Simulation summary

| crystal | space group | system | experimental value | functional | remark | result |
|---|---|---|---|---|---|---|
| ordered In0.5Al0.5P0.5Sb0.5 | P3m1, trigonal | (11-20)-oriented surface, 6.4 Å thick layer | - | SevenNet-0 (machine-learned potential) | - | specific surface energy 0.32 J m⁻² |
| ordered PtGe0.25Si0.75 | Pm, monoclinic | Ag substituting for Pt (Ag_Pt) (site 3 of 4), 1 in every 16 substituted | - | r²SCAN+rVV10 | doubtful: it includes the strain energy of another functional's geometry | substitutional energy 2.10 eV |
| Al2 As3 Ga1 | I-4m2, tetragonal | (1 0 0)-oriented surface, 10.0 Å thick layer | - | TPSS | - | theoretical band gap 0.78 eV |
| As1 Au1 Ga1 P1 | R3m, rhombohedral | (11-20)-oriented surface, 3.9 Å thick layer | - | PBE | - | specific surface energy 0.44 J m⁻² |
| ordered Ge0.5Si0.5CrSe3 | R3, rhombohedral | atomically thin sheet, 1L | - | rVV10 | - | net spin moment 0.60 μ_B/atom |
| MnP2O6 | P-31m | - | - | PBEsol | doubtful | hole eff. mass (directional harmonic avg.) 1.335 m0 |
| cubic SrTiO3 | Pm-3m, cubic | - | volume = 11.91 Å³/atom (diffraction) | LAK | - | mean atomic volume 12.2 A^3/atom |
| ordered Ga0.25Al0.75N | Cm, monoclinic | neutral N vacancy (V_N) (site 2 of 4), -2.25% biaxial strain in the (001) plane ({10-11} of the parent hexagonal lattice), 32-atom supercell, relative to the pure elements | - | PBEsol | - | formation energy E_f 4.95 eV |
| Al5 As3 Ga1 N3 | P3m1, trigonal | Ge substituting for As (Ge_As) (next to 4 Al), 1 in every 12 substituted | - | PBEsol | - | D(E) averaged from about 0.4 eV below to about 0.4 eV above EF 0.133 states/eV per atom |
| Si4 Ta1 Ti3 | Pmmm, orthorhombic | - | - | PBEsol | - | incompressibility 151 GPa |
| Mn3CoB4 | Pm | - | - | PBEsol | - | enthalpy of formation -0.50 eV/atom |
| ordered SnS1.5Se0.5 | P3m1, trigonal | As substituting for S (As_S) (site 2 of 3), doped at 1 in 12, biaxially strained by +1% in the (0001) plane | - | r²SCAN+rVV10 | doubtful | total spin moment per cell 0.111 μB; largest atomic spin magnetic moment 0.026 μB |